C8H24Br2N4 (P21/c): calculated and measured properties

Volume: calculated: r²SCAN 9.196 Å³/atom; GGA-PBEsol 9.091 Å³/atom; MACE-MPA-0 (machine-learned potential) 10.49 Å³/atom; r²SCAN+rVV10 8.69 Å³/atom | expt.: 9.16 Å³/atom (100 K, diffraction)